- AgIn, (100) film, about 13 Å thick (on the ordered crystal's own axes): GGA-PBEsol density of states within about 0.2 eV of the Fermi level 0.354 states/eV per atom
- NiNb2S6 in C2/m, neutral S vacancy (next to 2 Nb and 1 Ni), 27-atom cell, from the pure elements: N12 (remark: doubtful: it includes the strain energy of another functional's geometry) formation energy 2.04 eV
- CoPdNi4 in P3m1, (11-20) surface, 5.1 Å film: AM05 work function 4.19 eV
- YInSe₂ in R3m, #160, (112̄0) surface plane, 4.0 Å thick: MACE-MPA-0 (machine-learned potential) surface energy 0.42 J/m2
- Ti₄MoAl₃ in P4/mmm, #123, substitutional Hg impurity at the Al site (Hg_Al) (site 2 of 3), 1-in-12 replacement: DFT-LDA density of states within about 0.4 eV of the Fermi level 0.863 states/eV per atom
- Fe₂Al in P3̄m1, #164, (0001) surface plane, 7.6 Å thick: GGA-PBEsol surface energy 2.96 J/m2
- Zr₂Ni₂GaSb in I4̄2d, #122, (110) surface plane, 6.3 Å thick: r2SCAN meta-GGA mean distance to the nearest neighbour 2.497 Å, distance between the film's outermost nuclei 4.631 Å, shortest distance between two atoms 2.453 Å
- SrBiO₂Br in P2₁/m, #11, (010) surface plane, 6.4 Å thick: r²SCAN+D3(BJ)-ATM (remark: doubtful: the cell's symmetry or starting geometry may have kept it from a lower structure) surface energy 0.63 J/m2
- germanium phosphide in R3m, #160, 2D sheet, 4 monolayers: r2SCAN meta-GGA calculated band gap 0.34 eV; vs experiment: bulk GeP (C2/m): band gap = 0.9 eV
- Ag₂HgGeTe₂S₂ in C2, #5: PET-OMAD-S (machine-learned potential) volume 26.5 Å³/atom
- Au₂SnSb in R3̄m, #166, (112̄0) surface plane, 8.1 Å thick: HSE06 hybrid DFT (remark: doubtful: it includes the strain energy of another functional's geometry) surface energy 0.58 J/m2
- Ni₃CuAl₂ in P4/mmm, #123, (110) surface plane, 8.2 Å thick: r2SCAN meta-GGA calculated band gap 0.00 eV
- lithium hexafluorozirconate in P3̄1m, #162, (112̄0) surface plane, 5.0 Å thick: vdW-DF2 ionization energy 9.13 eV
- HgZn₂S₃ in Fdd2, #43: MACE-MPA-0+D3(BJ) (machine-learned potential) volume 21.4 Å³/atom
- IrSbS in Pca2₁, #29, (010) surface plane, 6.0 Å thick: r2SCAN meta-GGA surface energy 1.50 J/m2
- Sn5S6Se4, sheet: r²SCAN+rVV10 ionization energy 6.54 eV
- Sr2Rh4AgSn3 in P-4m2, neutral Sn vacancy (4-fold site), 30-atom cell, from the pure elements: GGA-PBEsol formation energy 3.11 eV
- Sc₂RhGa₃ in P6₃/mmc, #194, substitutional Zn impurity at the Ga site (Zn_Ga), 1-in-18 replacement: r2SCAN meta-GGA (remark: doubtful: the average over energy may be far from the value at the Fermi level itself, and can even change the other way) density of states within about 0.4 eV of the Fermi level 0.490 states/eV per atom
- LaY5Sb6 in C2/m: r2SCAN meta-GGA density of states within about 0.4 eV of the Fermi level 0.112 states/eV per atom
- AuCu2SiS4 in I-42m, (100) surface, 13.4 Å film: r2SCAN meta-GGA work function 6.21 eV
- ordered Sc₀.₆₂₅Ga₀.₃₇₅N in P2/m, #10, substitutional In impurity at the Ga site (In_Ga) (site 2 of 2), 1-in-6 replacement: DFT-LDA (remark: doubtful: it includes the strain energy of another functional's geometry) substitution energy 0.93 eV
- Ti₂PdS₆ in P1̄, #2, 2D sheet, 1L: r²SCAN+D3(BJ) formation energy -0.99 eV/atom
- K₄OBr₂ in I4/mmm, #139, (100) surface plane, 10.2 Å thick: r2SCAN meta-GGA ionization energy 2.70 eV
- ordered In₀.₇₅Al₀.₂₅As in Pm, #6, neutral Al vacancy (V_Al) (site 1 of 2), 32 atoms per supercell, pure elements as reference: r2SCAN meta-GGA (remark: doubtful: it includes the strain energy of another functional's geometry) formation energy 4.03 eV
- CsNaHgF₆ in P312, #149, (112̄0) surface plane, 8.9 Å thick: r2SCAN meta-GGA (remark: doubtful: the gap is so narrow that the bands may be crossed or inverted) calculated smallest direct gap 0.147 eV
- La₆In₂Al in P6̄2m, #189, (101̄0) surface plane, 21.9 Å thick: DFT-LDA work function 2.95 eV
- FeCuPd₈Pt in Cm, #8: MS1 (remark: doubtful: it includes the strain energy of another functional's geometry) energy of mixing from Fe2Pd8Pt and Cu2Pd8Pt in the C2/m structure -6.525 meV/atom
- NaGaGeS₄ in I4̄, #82, substitutional Fe impurity at the Ge site (Fe_Ge), 1-in-4 replacement: HSE06 hybrid DFT lattice constant a 6.242 Å, lattice constant c 8.697 Å, mean distance from the doped site to its 4 nearest neighbours 2.212 Å, change in volume per atom -1.648 %
- LaYInGa, (110)-oriented film, roughly 8 Å in thickness, outermost In sites occupied by Tl: rev-vdW-DF2 density of states within about 0.2 eV of the Fermi level 1.218 states/eV per atom
- VSn2TaTe8 in P2/m: r²SCAN+D3(BJ) net magnetic moment 0.12 μB/atom
- Y4Ni3PdSi2 in Cm: r2SCAN meta-GGA density of states within about 0.4 eV of the Fermi level 0.636 states/eV per atom, energy of mixing from Y2Ni2Si and Y2Pd2Si in the Immm structure 3.141 meV/atom
- ordered Mg₀.₇₅Hg₀.₂₅Se in P4̄3m, #215, substitutional As impurity at the Se site (As_Se), 1-in-16 replacement: MACE-MPA-0 (machine-learned potential) substitution energy 1.78 eV